Computed values

hexagonal ReB2 (P63/mmc) by DFT-PBE => bulk elastic modulus 340 GPa; vs experiment: bulk modulus = 360 GPa (hexagonal ReB2, synchrotron powder XRD in diamond anvil cell)
rhombohedral Bi2Te3 (R-3m) by revTPSS => bulk elastic modulus 24 GPa; vs experiment: bulk modulus = 28.1 GPa (powder, equation-of-state fit below 3.2 GPa)
hexagonal CsTi3Bi5 (No. 191) by r2SCAN+rVV10, Reuss's bound at 300 K => bulk elastic modulus 20 GPa
NASICON-type RbTi2(PO4)3 by DFT (r2SCAN) => bulk elastic modulus 127 GPa; vs experiment: bulk modulus = 104 GPa (R-3c, single crystal, high-pressure single-crystal XRD)